S4SeSr6Te [C2/m, monoclinic] (pressurized to 1 GPa) was studied in r2SCAN meta-GGA, where its volume equals 29 Å³ per atom.
Within HSE06+D3, carbon dioxide (CO2) [Pnma, orthorhombic] (remark: doubtful: two programs disagree under rVV10) is found to have a volume of 15 Å³ per atom. Experiment gives CO2 (Pa-3) a volume of 14.82 Å³/atom (150 K, diffraction).
ClO4Sb2Sc [P4/mmm, tetragonal] was studied in SevenNet-l3i5 (machine-learned potential), where its volume equals 15 Å³ per atom.
FeGaRu [Cm, monoclinic] was studied in MACE-MPA-0 (machine-learned potential) (remark: not the ground state), where its volume equals 13 Å³ per atom.
AgBeNaSe4Si [C2, monoclinic] was studied in DFT (PBEsol), where its volume equals 22 Å³ per atom.
Within PET-OMat-S+D3(BJ) (machine-learned potential), C10H5Cl2NO2 [P-1, triclinic] (pressurized to 1 GPa) is found to have a volume of 11 Å³ per atom. Measurements on C10H5Cl2NO2 (P-1) at ambient pressure find a volume of 11.82 Å³/atom (173 K, diffraction).
Within DFT (PBEsol), L12 TiAl3 [Pm-3m] (-1.5% biaxial strain in the (001) plane) is found to have a volume of 15 Å³ per atom.
Within r2SCAN meta-GGA, In3As2Sb [P-3m1] (+2.4% uniaxial strain along [0001]) is found to have a volume of 25 Å³ per atom.
Within PET-MAD-S 1.6 (machine-learned potential), Ir10NbTa [C2/m, monoclinic] is found to have a volume of 15 Å³ per atom.
Within r2SCAN meta-GGA, FeO4Y2 [I4/mmm, tetragonal] (pressurized to 6 GPa) is found to have a volume of 12 Å³ per atom.
HfZr [P-6m2, hexagonal] was studied in DFT (PBEsol), where its volume equals 22 Å³ per atom.
Within DFT (PBEsol), K6Bi2SC4O16 [Fd-3] is found to have a volume of 16 Å³ per atom.
Within DFT (PBEsol), Ag2Ba2GaPbZn4 [C2, monoclinic] (-2.4% [010] uniaxial strain) is found to have a volume of 23 Å³ per atom.
Mg2N4TaZr [Imma, orthorhombic] (Imma chemical order, 62% hetero-pairs) was studied in PET-OMat-S (machine-learned potential), where its volume equals 11 Å³ per atom.
C10H10AuN2S8 [P-1, triclinic] was studied in rVV10, where its volume equals 13 Å³ per atom. Experimentally, it has a volume of 13.30 Å³/atom (150 K, diffraction).
CsGeF3 [R3c] was studied in LAK, where its volume equals 21 Å³ per atom.
Ti2WAl [P4/mmm] was studied in r2SCAN meta-GGA, where its volume equals 16 Å³ per atom.
massicot (lead monoxide) (pressurized to 2 GPa) was studied in HSE06+D3, where its volume equals 18 Å³ per atom. Experiment gives PbO (Pbcm) at ambient pressure a volume of 19.30 Å³/atom (diffraction).
Within SevenNet-0+D3(BJ) (machine-learned potential), NaScS2 [R-3m] is found to have a volume of 19 Å³ per atom.
C6Cr3Ti2W [C2/m, monoclinic] (-4.5% [010] uniaxial strain) was studied in DFT (PBEsol), where its volume equals 9 Å³ per atom.
Within PET-MAD-S 1.6 (machine-learned potential), NiPd3Sb6Sn2 [R-3, rhombohedral] (under biaxial strain of +1.5% in the (10-10) plane) is found to have a volume of 23 Å³ per atom.
Within HISS, Pd3S [Cmcm, orthorhombic] (+3% [100] uniaxial strain) is found to have a volume of 16 Å³ per atom.
IrNi7 [Fm-3m] was studied in DFT (PBEsol), where its volume equals 11 Å³ per atom.
Within DFT (PBEsol), HgPb2Se2Te [Cm, monoclinic] is found to have a volume of 29 Å³ per atom.
Within rev-vdW-DF2, S7TeW3Zr [P3m1, trigonal] (under biaxial strain of -0.8% in the (0001) plane) is found to have a volume of 19 Å³ per atom.
As4STe2 [R-3m, rhombohedral] was studied in HSE06+D3(BJ), where its volume equals 23 Å³ per atom.
SbSeBr [P63mc] was studied in r²SCAN+D3(BJ), where its volume equals 30 Å³ per atom.
FeMg5S6 [C2/m, monoclinic] was studied in DFT (PBEsol), where its volume equals 17 Å³ per atom.
Within HSE06 hybrid DFT, AlBa2BiO6 [Fm-3m, cubic] is found to have a volume of 13 Å³ per atom.
Co3Fe2Ge [C2/m, monoclinic] was studied in HSE06 hybrid DFT (remark: doubtful), where its volume equals 12 Å³ per atom.
IrRe3 [Pm-3m, cubic] (under biaxial strain of +1% in the (001) plane) was studied in HSE06 hybrid DFT, where its volume equals 14 Å³ per atom.
Within r2SCAN meta-GGA, IrCoZn6 [Pmm2] is found to have a volume of 13 Å³ per atom.